DFT results

* Hf2PtS5Se, sheet, +2% uniaxial strain in its plane, at right angles to a shortest lattice vector: DFT (PBE) lattice constant a 3.638 Å, lattice constant b 18.62 Å, mean distance to the nearest neighbour 2.488 Å, height between the outermost atoms 3.134 Å, shortest distance from Pt to its first shell of neighbours 2.421 Å, longest distance from Pt to its first shell of neighbours 2.552 Å
* intermetallic Er8CoGa3 [P6_3mc]: DFT (PBE) lattice constant a 9.915 Å, lattice constant c 6.876 Å [experimental value: a = 9.918, c = 6.813 Å (Pr8CoGa3 type)]
* hafnium tantalum nitride HfTaN2 [P-6m2]: DFT-LDA lattice constant a 2.999 Å, lattice constant c 5.480 Å, density 15.07 g/cm³, mean distance to the nearest neighbour 2.195 Å
* zirconium nickel telluride Zr6NiTe2 [P-62m]: DFT (PBEsol) lattice constant a 7.644 Å, lattice constant c 3.662 Å, density 7.716 g/cm³, mean distance to the nearest neighbour 2.792 Å, shortest distance from Zr to its first shell of neighbours 2.590 Å, longest distance from Zr to its first shell of neighbours 3.269 Å
* Al4SSe2Te [P3], -1% biaxial strain parallel to (0001): PBE+D3(BJ) lattice constant a 6.452 Å, lattice constant c 16.54 Å, density 3.557 g/cm³, mean distance to the nearest neighbour 2.421 Å, shortest distance from S to its first shell of neighbours 2.289 Å, longest distance from S to its first shell of neighbours 2.325 Å
* ordered W0.375Mo0.625N [Cm], +0.5% [001] uniaxial strain: DFT (PBE) lattice constant a 9.929 Å, lattice constant b 5.737 Å, lattice constant c 5.736 Å, density 11.62 g/cm³, mean distance to the nearest neighbour 2.167 Å, shortest distance from Mo to its first shell of neighbours 2.151 Å
* AsNb4P5Ta2 [Cm]: r2SCAN meta-GGA lattice constant a 11.96 Å, lattice constant b 3.343 Å, lattice constant c 10.09 Å, density 8.262 g/cm³, mean distance to the nearest neighbour 2.539 Å, β of the conventional cell 106.3 °
* tungsten ruthenium oxide WRuO4 [Cmmm], -2% biaxial strain parallel to (010): DFT (PBE) lattice constant a 6.681 Å, lattice constant b 6.964 Å, lattice constant c 2.774 Å, density 8.979 g/cm³, mean distance to the nearest neighbour 1.955 Å, shortest distance from O to its first shell of neighbours 1.905 Å
* tin selenide SnSe, sheet: DFT (PBE) lattice constant a 4.291 Å, lattice constant b 4.407 Å, mean distance to the nearest neighbour 2.724 Å, height between the outermost atoms 2.763 Å
* strontium titanium iridium sulfide Sr2TiIrS6 [I4/m], at a pressure of 3 GPa: DFT (PBE) lattice constant a 6.223 Å, lattice constant c 10.41 Å, density 5.004 g/cm³, mean distance to the nearest neighbour 2.487 Å, shortest distance from Ir to its first shell of neighbours 2.341 Å, longest distance from Ir to its first shell of neighbours 2.499 Å
* La2GaAlO6 [C2/m], -1% biaxial strain in the (001) plane: DFT-LDA lattice constant a 9.200 Å, lattice constant b 5.305 Å, lattice constant c 5.415 Å, density 7.225 g/cm³, mean distance to the nearest neighbour 1.986 Å, shortest distance from Al to its first shell of neighbours 1.873 Å
* Ge2Ti2Te5 [P-3m1], +1% uniaxial strain along [11-20]: rev-vdW-DF2 lattice constant a 3.811 Å, lattice constant c 18.48 Å, density 6.247 g/cm³, mean distance to the nearest neighbour 2.822 Å, shortest distance from Ge to its first shell of neighbours 2.916 Å, longest distance from Ge to its first shell of neighbours 2.916 Å
* tantalum molybdenum selenide TaMoSe4 [P-3m1], -0.75% biaxial strain parallel to (0001): PBE+D3(BJ) lattice constant a 3.329 Å, lattice constant c 25.39 Å, density 8.082 g/cm³, mean distance to the nearest neighbour 2.557 Å, shortest distance from Se to its first shell of neighbours 2.537 Å, longest distance from Se to its first shell of neighbours 2.577 Å
* hafnium titanium nitride HfTi2N3 [P-3m1]: DFT (PBEsol) lattice constant a 3.060 Å, lattice constant c 7.416 Å, density 8.732 g/cm³, mean distance to the nearest neighbour 2.143 Å, shortest distance from Hf to its first shell of neighbours 2.199 Å, longest distance from Hf to its first shell of neighbours 2.199 Å
* GeSc2Se2Te2 [R-3m]: PBE+D3(BJ) lattice constant a 3.784 Å, lattice constant c 46.10 Å, density 5.016 g/cm³, mean distance to the nearest neighbour 2.670 Å, shortest distance from Te to its first shell of neighbours 2.793 Å, longest distance from Te to its first shell of neighbours 2.793 Å
* erbium dysprosium manganese boride ErDyMnB2 [Pnma]: DFT (PBE) lattice constant a 6.591 Å, lattice constant b 5.157 Å, lattice constant c 10.08 Å
* calcium cadmium fluoride CaCdF4 [P4/mmm]: DFT (PBE) lattice constant a 3.886 Å, lattice constant c 5.494 Å, density 4.573 g/cm³, mean distance to the nearest neighbour 2.379 Å, shortest distance from F to its first shell of neighbours 2.379 Å, longest distance from F to its first shell of neighbours 2.380 Å
* magnesium phosphide Mg3P2 [Pn-3m]: DFT (PBEsol) lattice constant a 5.982 Å, density 2.092 g/cm³, mean distance to the nearest neighbour 2.590 Å [experimental value: a = 5.92 Å (diffraction); Mg3P2 (cubic, anti-Mn2O3 type, Ia-3): density = 2.06 g/cm³]
* cobalt zinc oxide CoZnO2 [P3m1]: DFT (PBE) (remark: not the ground state) lattice constant a 3.241 Å, lattice constant c 5.310 Å, density 5.375 g/cm³, mean distance to the nearest neighbour 1.983 Å, shortest distance from O to its first shell of neighbours 1.980 Å, longest distance from O to its first shell of neighbours 2.006 Å
* intermetallic CuPdNiGa [F-43m]: DFT (PBE) lattice constant a 5.940 Å, density 9.457 g/cm³, mean distance to the nearest neighbour 2.572 Å
* ordered Si0.5Ge0.5 [Pmm2], -1.5% biaxial strain parallel to (001): DFT-LDA lattice constant a 3.847 Å, lattice constant b 11.53 Å, lattice constant c 5.561 Å, density 4.067 g/cm³, mean distance to the nearest neighbour 2.355 Å, shortest distance from Ge to its first shell of neighbours 2.368 Å
* lutetium cobalt manganese oxide LuCoMnO4 [R3m], -4.5% biaxial strain parallel to (0001): DFT (PBE) lattice constant a 3.294 Å, lattice constant c 25.90 Å, density 7.224 g/cm³, mean distance to the nearest neighbour 1.979 Å, shortest distance from O to its first shell of neighbours 1.902 Å, longest distance from O to its first shell of neighbours 1.984 Å
* ordered Cd0.5Hg0.5S [P-4m2], -1.5% biaxial strain parallel to (001): DFT (PBEsol) lattice constant a 4.089 Å, lattice constant c 5.971 Å, density 6.273 g/cm³, mean distance to the nearest neighbour 2.526 Å, shortest distance from Cd to its first shell of neighbours 2.521 Å, longest distance from Cd to its first shell of neighbours 2.521 Å
* ordered Sn0.5Ge0.5Se2 [P2/m], +2% [001] uniaxial strain: PBE+D3(BJ) lattice constant a 5.856 Å, lattice constant b 3.708 Å, lattice constant c 6.595 Å, density 5.883 g/cm³, mean distance to the nearest neighbour 2.629 Å, shortest distance from Ge to its first shell of neighbours 2.602 Å
* ordered Ga1.5Al0.5O3 [Cm], +1.6% [010] uniaxial strain: DFT (PBE) lattice constant a 12.21 Å, lattice constant b 3.088 Å, lattice constant c 5.842 Å, density 5.162 g/cm³, mean distance to the nearest neighbour 1.879 Å, shortest distance from O to its first shell of neighbours 1.855 Å
* LaFeO3 [R3m]: DFT (PBE) lattice constant a 5.570 Å, lattice constant c 6.930 Å, density 6.495 g/cm³, mean distance to the nearest neighbour 2.035 Å [experimental value: LaFeO3 (orthorhombic perovskite, Pbnm, Pnma): density = 6.705 g/cm³ (powder, XRD Rietveld refinement)]
* ZrOS [P213], +0.75% uniaxial strain along [111]: DFT (PBE) lattice constant a 5.754 Å, density 4.855 g/cm³, mean distance to the nearest neighbour 2.262 Å, shortest distance from O to its first shell of neighbours 2.096 Å, longest distance from O to its first shell of neighbours 2.105 Å, mean transverse strain -0.238 % [experimental value: unstrained ZrOS (cubic, P213): a = 5.7 Å, density = 4.87 g/cm³]
* zirconium tin selenide Zr5Sn3Se [P6_3/mcm]: DFT (PBEsol) lattice constant a 8.542 Å, lattice constant c 5.983 Å, density 7.829 g/cm³, mean distance to the nearest neighbour 2.835 Å, shortest distance from Zr to its first shell of neighbours 2.692 Å, longest distance from Zr to its first shell of neighbours 3.202 Å
* RbCuFeO2 [C2/m]: PBE+U lattice constant a 14.65 Å, lattice constant b 3.558 Å, lattice constant c 8.011 Å, β of the conventional cell 113.0 °
* BaCd2P2 [P-3m1], +1% biaxial strain in the (11-20) plane: DFT (PBE) lattice constant a 4.478 Å, lattice constant c 7.677 Å, density 5.323 g/cm³, mean distance to the nearest neighbour 2.807 Å, shortest distance from Ba to its first shell of neighbours 3.280 Å, longest distance from Ba to its first shell of neighbours 3.300 Å [experimental value: unstrained BaCd2P2 (P-3m1): a = 4.402 Å (powder, Guinier X-ray diffraction)]
* ordered WS1.5Se0.5 [Pmm2], +1% [001] uniaxial strain: PBE+D3(BJ) lattice constant a 3.179 Å, lattice constant b 12.32 Å, lattice constant c 5.567 Å, density 8.268 g/cm³, mean distance to the nearest neighbour 2.430 Å, shortest distance from Se to its first shell of neighbours 2.523 Å
* C3N5Nb8 [Pmmm], +1.5% biaxial strain parallel to (001): DFT (PBE) lattice constant a 3.182 Å, lattice constant b 4.492 Å, lattice constant c 12.51 Å, density 7.890 g/cm³, mean distance to the nearest neighbour 2.210 Å, shortest distance from Nb to its first shell of neighbours 2.162 Å